DFT results

formula & symmetry & case & functional & calculated band gap E$_{g}$ [eV] & expt. \\
\hline
ScZnInO4 & Imma & - & DD-PBE0 & 4.71 & - \\
RuO2 & P42/mnm & +1.8% shear strain between [110] and [001] & HSE06 & 0.00 & unstrained RuO2 (P42/mnm): band gap 0 eV (a metal, no gap) \\
IrRuTiCd & Imm2 & - & LAK & 0.00 & - \\
K$_{2}$SeCl$_{4}$ & I4/mmm & at the lattice parameters of K$_{2}$TeCl$_{4}$ & PBEsol & 2.16 & - \\